With PBE, we obtain for chalcopyrite CdGeP<sub>2</sub> (space group I-42d) a total (electronic + ionic) dielectric constant of 15.6. In experiments on CdGeP2 (I-42d), the static permittivity is 12.02 (chalcopyrite).
With PBE+D3, we obtain for dolomite CaMg(CO3)2 (space group R-3) a cell length a of 4.832 Å and a c of 15.977 Å. Experiment gives it a = 4.808, c = 16.022 Å (diffraction).
With HSE06, we obtain for Ni<sub>2</sub>ZrSn (space group Fm-3m) a formation energy per atom of -0.59 eV per atom.
With revTPSS, we obtain for B20 MnSi a theoretical electronic band gap of 0.00 eV. In experiments on it, the band gap is 0 eV (a metal, no gap).
With PBE, we obtain for VCl<sub>3</sub> (space group R-3) a V/N of 28.3 Å^3/atom. Experiment gives it a volume of 22.62 Å³/atom (diffraction).
With r2SCAN+rVV10, we obtain for WOCl<sub>4</sub> (space group I4) (remark: the highest of several in any direction) a LO(Γ) frequency of 930 cm-1.
Calculations on cubic SrCl<sub>2</sub> with optB88-vdW yield a V/N of 28.2 Å^3/atom. Experimentally, SrCl2 (Fm-3m) has a volume of 28.30 Å³/atom (diffraction).
Calculations on francisite (BiCu<sub>3</sub>O<sub>2</sub>(SeO<sub>3</sub>)<sub>2</sub>Cl) with PBEsol (remark: in its own antiferromagnetic order) yield a net magnetic moment μ of 0.00 Bohr magnetons per atom.
With vdW-DF3-opt2, we obtain for LuIr<sub>2</sub> (space group Fd-3m) a cell length a of 7.468 Å. Experimentally, it has a = 7.46 Å (diffraction).
Calculations on anti-NiAs-type CrH with RPBE yield a cell length a of 2.690 Å and a c of 4.371 Å. Experimentally, it has a = 2.719, c = 4.433 Å (powder, 8 K, neutron diffraction).
Calculations on half-Heusler ZrCoSb (space group F-43m) with rev-vdW-DF2 yield a V/N of 18.6 Å^3/atom.
With revTPSS, we obtain for YNiGe3 (space group Cmmm) a formation energy per atom of -0.68 eV per atom.
Calculations on NaMnF<sub>3</sub> (space group Pnma) with MS2 yield a spin moment at the Mn site of 4.18 Bohr magnetons.
Calculations on mullite-type Bi<sub>2</sub>Fe<sub>4</sub>O<sub>9</sub> with r2SCAN+U yield a formation energy per atom of -1.59 eV per atom.
Calculations on Ca5(BO3)3F (space group Cm) (on the r2SCAN structure) with G0W0 from r2SCAN yield a theoretical electronic band gap of 7.34 eV.
Calculations on cubic SrF<sub>2</sub> with PBE yield a V/N of 16.7 Å^3/atom. Measurements on SrF2 (Fm-3m) find a volume of 16.26 Å³/atom (diffraction).